Simulation summary

At the GGA-PBEsol level, cubic Li₂InAl in Fm-3m, No. 225 (at the lattice parameters of Li₂AgAl) (remark: doubtful) shows a D(E) averaged from about 0.2 eV below to about 0.2 eV above E_F of 0.264 states/eV per atom and a ⟨v_F⟩ of 11.04 10⁵ m/s.
According to MACE-MPA-0 (machine-learned potential), Cu2InScO4 in P-3m1 (remark: without LO-TO splitting) has a highest-frequency Γ mode without LO–TO splitting of 679 1/cm.
According to LDA, W2HfSi6 in C2/m has a D(E) averaged from about 0.2 eV below to about 0.2 eV above E_F of 0.223 states/eV per atom.
At the GGA-PBEsol level, rhombohedral YAlO₃ in R-3c, No. 167 shows a wavenumber of the lowest-lying optical phonon at the Brillouin zone centre (negative if imaginary) of 12.66 1/cm, an average ε_∞ of 4.278, a n_∞ (orientational average) of 2.068 and a Δn (n_e − n_o) of -0.046. Experimentally, YAlO3 (Pnma) has a size of the birefringence of 0.017 (single crystal, at 589 nm). Experimentally, YAlO3 (orthorhombic distorted perovskite (Pbnm), Pnma) has an electronic permittivity of 3.625 (single crystal, along b, 300 K, spectroscopic ellipsometry). Experimentally, YAlO3 (perovskite) has a refractive index of 1.94 (emission peak 347 nm).
According to PET-MAD-S 1.6 (machine-learned potential), orthorhombic InNaS in Pma2, No. 28 (remark: doubtful: it includes the strain energy of another functional's geometry) has a ΔH_f of -0.79 eV per atom.
At the LDA level, orthorhombic ErV₂CoH₆ in Amm2, No. 38 (remark: not the ground state) shows a D(E) averaged from about 0.2 eV below to about 0.2 eV above E_F of 1.405 states/eV per atom, a DOS spin polarization near E_F of -63.03 % and a highest spin moment of any atom of 2.476 μB.
At the AM05 level, monoclinic NaVPO₅ in C2/c, No. 15 (ferromagnetically ordered) shows a ΔH_f of -2.38 eV per atom.
According to GGA-PBEsol, tetragonal Ba₂TiSnO₆ in P4/mmm, No. 123 has an average volume per atom of 13.3 Å³ per atom.